With HSE06+D3, we obtain for LiBiF6 (space group R-3) a V/N of 12.5 Å³ per atom.
Calculations on hexagonal NaC₆ (space group No. 191) with DFT-r2SCAN yield a V/N of 10.4 Å³ per atom.
Calculations on CuGeO3 (space group P-1) with r2SCAN+U+rVV10 yield a V/N of 10.8 Å³ per atom. Measurements on CuGeO3 (Pmma) find a volume of 11.98 Å³/atom (diffraction).
Calculations on tetragonal GaMg₈Ag₁₅Si₈Se₃₂ (space group No. 81) with HSEsol yield a V/N of 24.7 Å³ per atom.
With DFT-r2SCAN, we obtain for orthorhombic ZrPa₂N₃ (space group No. 71) a V/N of 14.9 Å³ per atom.
Calculations on tetragonal SnPBr (space group No. 76) with r2SCAN+rVV10 yield a V/N of 29.5 Å³ per atom.
With r2SCAN+rVV10, we obtain for monoclinic Se₂S₇ (space group No. 5) a V/N of 29.8 Å³ per atom.
Calculations on cubic La₄C₉ (space group No. 220) with DFT-r2SCAN yield a V/N of 15.8 Å³ per atom.
Calculations on RbHf2NbN4 (space group P63mc) with DFT-r2SCAN yield a V/N of 13.3 Å³ per atom.
Calculations on monoclinic NiWP₆ (space group No. 12) with DFT-r2SCAN yield a V/N of 16.4 Å³ per atom.
Calculations on monoclinic Bi₇SbO₁₂ (space group No. 6) with DFT-r2SCAN yield a V/N of 17.0 Å³ per atom.
Calculations on monoclinic ThAgNdTe₄ (space group No. 10) with r2SCAN+rVV10 yield a V/N of 35.3 Å³ per atom.
With DFT-r2SCAN, we obtain for Zn2AuO3 (space group P2/m) a V/N of 12.6 Å³ per atom.
Calculations on Ni5Cu2Zn6 (space group I-43m) with DFT-r2SCAN yield a V/N of 12.0 Å³ per atom.
Calculations on cubic PdSiTe (space group No. 198) with DFT-r2SCAN yield a V/N of 20.1 Å³ per atom.
Calculations on MoGa2 (space group Fddd) with DFT-r2SCAN yield a V/N of 15.1 Å³ per atom.